Computed values

With HSE06, we obtain for orthorhombic TaO2Br (space group Cmcm, orthorhombic) a calculated direct band gap of 2.85 eV.
With r2SCAN, we obtain for cubic Li2IrGa (space group F-43m, cubic) a volume of 13 A^3/atom. Experiment gives Li2IrGa (Fm-3m) a volume of 13.77 Å³/atom (diffraction).